First-principles data

Task: estimate the WC result for PbSnZr2O6 (P4/mmm) (remark: doubtful).
Answer: directional harmonic mean hole mass ⟨1/m_h*⟩⁻¹ 0.425 m₀

Task: estimate the LDA result for NbCo2 (P6422) (at 4.5 GPa).
Answer: magnetic moment 0.07 μB/atom

Task: estimate the PET-OMat-S (machine-learned potential) result for TiO2 (P6222).
Answer: volume per atom 20.2 A^3/atom
When TiO2 (P42/mnm) is measured, the volume is 10.40 Å³/atom (diffraction).

Task: estimate the PBE result for Ni2Cu3Al (Pm) (-2.4% biaxial strain in the (001) plane).
Answer: magnetic moment 0.09 μB/atom

Task: estimate the PBE+D3(BJ) result for Cs₂N₂OZn₃ (P6/mmm).
Answer: computed energy band gap 0.00 eV

Task: estimate the PET-OMat-S (machine-learned potential) result for PdVSi2 (Pmc21).
Answer: formation energy -0.39 eV per atom

Task: estimate the PET-OMAD-S (machine-learned potential) result for ordered Cd₀.₅Mg₀.₅Te (P-4m2).
Answer: formation energy -0.60 eV per atom

Task: estimate the SevenNet-l3i5 (machine-learned potential) result for YGaAlN3 (P21).
Answer: formation energy -1.13 eV per atom